Calculated properties

compound & space group & case & functional & result & expt. \\
\hline
EuCr2SiB5 & Imm2 & - & DFT-PBE & net magnetization 0.00 Bohr magnetons per atom & - \\
B2 ScAg & - & - & DFT-r2SCAN & K$_{0}$ 89 GPa & - \\
F2 Li1 Lu1 O1 & No. 14 & - & DFT-PBEsol & net magnetization 0.00 Bohr magnetons per atom & - \\
Ge1 Mn1 O4 & No. 109 & - & r²SCAN+U & theoretical direct gap E$_{g}$^dir 1.63 eV & - \\
MnCr$_{2}$S$_{4}$ (manganese thiochromite) & No. 12 & - & DFT-r2SCAN & highest magnetic moment on any atom 4.22 μB; J$_{s}$ 0.00 T; lowest energy among non-FM spin configurations, referenced to FM -3 meV per magnetic atom & MnCr2S4 (Fd-3m): ordered moment 4.7 μB (powder, for Mn, 4.2 K, neutron diffraction), saturation moment per atom 0.1857 μB (powder, 4.2 K, magnetisation) \\
B1 N1 Ta3 & No. 62 & spin-unpolarized & r²SCAN+rVV10 & mean atomic volume 12.4 Å³ per atom & - \\
K$_{2}$S$_{2}$O$_{7}$ (potassium pyrosulphate) & No. 15 & - & r²SCAN+rVV10 & formation energy from the elements -1.86 eV/atom & formation enthalpy -1986.6 kJ/mol (298 K) \\
Ba1 Mn5 O6 & No. 157 & - & r²SCAN+U & highest magnetic moment on any atom 4.00 μB; J$_{s}$ 0.00 T; lowest energy among non-FM spin configurations, referenced to FM -108.3 meV per magnetic atom & - \\